Calculated properties

With HSE06, we obtain for AuAg<sub>3</sub> (C2/m) a near-Fermi-level density of states (DOS, window half-width ≈ 0.2 eV) of 0.205 states/eV per atom and a ⟨v<sub>F</sub>⟩ of 14.51 10⁵ m/s.
Calculations on the Pb<sub>Sc</sub> defect in Sc<sub>2</sub>C (P-3m1) (1/18 substitution) with r2SCAN+SOC yield an energy of substitution of 1.74 eV.
Calculations on SrMgZn (P4/nmm) with PBEsol yield a minimum optical phonon frequency ω<sub>min</sub> at the Γ point (imaginary modes negative) of 80.03 1/cm.
Calculations on a (10-10) slab of HfMn<sub>2</sub> (P6<sub>3</sub>/mmc) (8.4-Å-thick slab) with PBEsol yield a mean NN distance of 2.496 Å, a film thickness measured between the outermost atomic centers of 7.165 Å and a minimum nearest-neighbour distance of 2.292 Å.
With r2SCAN, we obtain for ordered ScNbFeSi<sub>0.5</sub>Ge<sub>1.5</sub> (Cm) a crystal density of 6.655 g/cc, a mean NN distance of 2.446 Å, a cell parameter a of 9.949 Å, a unit-cell edge length b of 3.812 Å, a cell length c of 9.423 Å and a β (conventional cell) of 117.8 deg.
With r2SCAN, we obtain for a (10-11) slab of MgNi<sub>6</sub>Ge<sub>6</sub> (P6/mmm) (3.8-Å-thick slab) a vacuum work function of 4.67 eV.
With HISS, we obtain for La<sub>4</sub>PtNiPd<sub>2</sub> (Pmm2) a theoretical band gap E<sub>g</sub> of 0.00 eV.
Calculations on the Zr<sub>Ta</sub> defect (site 1 of 3) in TaMoC<sub>2</sub> (P3) (1/9 substitution) with SCAN (remark: doubtful: it includes the strain energy of another functional's geometry) yield an energy of substitution of 0.46 eV.
With r2SCAN, we obtain for the (11-20) surface of Ru3Ir2Ni (P3m1) (8.1 Å film) a near-Fermi-level density of states (DOS, window half-width ≈ 0.2 eV) of 1.369 states/eV per atom.
Calculations on a (11-20) slab of ordered Sr<sub>0.5</sub>Ca<sub>0.5</sub>CuP (P-3m1) (8.0-Å-thick slab) with HISS (remark: doubtful: this k-mesh is coarse for a metal) yield an electron affinity of 2.26 eV.
Calculations on a (100) slab of Ir<sub>3</sub>Pt (I4/mmm) (7.7-Å-thick slab) with HSE06 yield a vacuum work function of 5.77 eV.
Calculations on the neutral Ta<sub>Ni</sub> defect in TaCo<sub>2</sub>Ni (P4/mmm) (32 atoms/cell) with BEEF-vdW yield a near-Fermi-level density of states (DOS, window half-width ≈ 0.4 eV) of 0.802 states/eV per atom, a spin polarization P close to the Fermi level of -7.26 %, a total spin moment m<sub>s</sub> of the cell of 2.309 μ_B and a largest on-site spin moment of 0.175 μ_B.
Calculations on a 2D form of ordered GeS<sub>0.25</sub>Se<sub>0.75</sub> with r2SCAN yield an electron affinity of 3.23 eV.
Calculations on a (010) slab of GeO<sub>2</sub> (Pna2<sub>1</sub>) (14.3-Å-thick slab) with BEEF-vdW (remark: doubtful: it includes the strain energy of another functional's geometry) yield a surface energy per unit area of 1.32 J/m².
Calculations on the neutral V<sub>As</sub> defect (site 3 of 7) in ordered In<sub>0.875</sub>Ga<sub>0.125</sub>P<sub>0.125</sub>As<sub>0.875</sub> (P1) (32-atom host supercell, chemical potentials taken from the elemental phases) with PBEsol yield a formation energy of 2.19 eV.
With vdW-DF3-opt1, we obtain for a (100) slab of Sc<sub>2</sub>Pd<sub>2</sub>Ga (Immm) (8.5-Å-thick slab) (remark: doubtful: it includes the strain energy of another functional's geometry) a surface energy per unit area of 1.64 J/m².
Calculations on the Ta<sub>Po</sub> defect in Cs<sub>2</sub>PoI<sub>6</sub> (Fm-3m) (1/4 substitution) with BEEF-vdW yield a total spin moment m<sub>s</sub> of the cell of 0.929 μ_B and a largest on-site spin moment of 0.699 μ_B.
Calculations on the neutral Cu<sub>Si</sub> defect in ordered ZrCuGe<sub>0.5</sub>Si<sub>0.5</sub>Sb (P-4m2) (32-atom host supercell, chemical potentials taken from the elemental phases) with PBEsol yield a formation energy of 0.87 eV.
Calculations on the Ag<sub>Sb</sub> defect in SnSb<sub>2</sub>Te<sub>4</sub> (R-3m) (1/8 substitution) with HSE06 (remark: doubtful: it includes the strain energy of another functional's geometry) yield an energy of substitution of 0.48 eV.
Calculations on a neutral H interstitial in AcCoOsO6 (P312) (27-atom cell) with r2SCAN yield a largest displacement magnitude among host-lattice atoms of 0.341 Å.
Calculations on the As<sub>N</sub> defect (site 2 of 3) in wurtzite-derived Zn<sub>3</sub>MoN<sub>4</sub> (1/16 substitution) with BLYP yield a theoretical widest band gap in the vicinity of the Fermi level of 1.428 eV and a theoretical E<sub>LUMO</sub> − E<sub>HOMO</sub> of 1.428 eV.
Calculations on a (001) slab of Au<sub>3</sub>Sn<sub>2</sub>Ge<sub>2</sub> (C2/m) (6.2-Å-thick slab) with HSE06 yield a theoretical band gap E<sub>g</sub> of 0.00 eV.
Calculations on a (001) slab of CrPd<sub>3</sub>Au (C2/c) (9.0-Å-thick slab) with r2SCAN (remark: not the ground state) yield a surface energy per unit area of 1.35 J/m².
With HISS, we obtain for the neutral V<sub>O</sub> defect (site 1 of 4) in MgZrTa<sub>2</sub>O<sub>8</sub> (P2) (24 atoms/cell) a theoretical widest band gap in the vicinity of the Fermi level of 3.448 eV and a theoretical E<sub>LUMO</sub> − E<sub>HOMO</sub> of 2.521 eV.
Calculations on the Sn<sub>Cr</sub> defect (next to 2 Cr and 6 V) in V<sub>3</sub>Cr<sub>3</sub>Mn<sub>2</sub> (Pmmm) (1/12 substitution) with r2SCAN yield an energy of substitution of 1.19 eV.
Calculations on a (100) slab of K<sub>2</sub>CdSnS<sub>4</sub> (I-4) (18.1-Å-thick slab) with vdW-DF2 yield an ionization potential (IP) of 6.04 eV.
Calculations on BaNb<sub>2</sub>O<sub>6</sub> (C2/m) with r2SCAN yield a V/N of 15.7 Å3/atom. When BaNb2O6 (P21/c) is measured, the volume is 13.86 Å³/atom (diffraction).
With PBEsol, we obtain for the (110) surface of TaPt8 (I4/mmm) (11.8 Å film) a near-Fermi-level density of states (DOS, window half-width ≈ 0.2 eV) of 0.985 states/eV per atom.
Calculations on the Se<sub>Te</sub> defect in Pt<sub>2</sub>Bi<sub>3</sub>Te (P-3) (1/6 substitution) with BEEF-vdW yield a near-Fermi-level density of states (DOS, window half-width ≈ 0.4 eV) of 0.482 states/eV per atom.
With PBEsol, we obtain for the Ti<sub>In</sub> defect in ordered InP<sub>0.25</sub>As<sub>0.5</sub>Sb<sub>0.25</sub> (I-42m) (1/16 substitution) a total spin moment m<sub>s</sub> of the cell of 0.926 μ_B and a largest on-site spin moment of 0.649 μ_B.
Calculations on the neutral Mo<sub>Zr</sub> defect in ZrNbMo (Imma) (36-atom host supercell, chemical potentials taken from the elemental phases) with rev-vdW-DF2 (remark: doubtful: it includes the strain energy of another functional's geometry) yield a formation energy of 1.16 eV.
With r2SCAN, we obtain for the Bi<sub>Mo</sub> defect (11-fold site) in MoAl<sub>4</sub> (Cm) (1/6 substitution) an energy of substitution of 4.05 eV.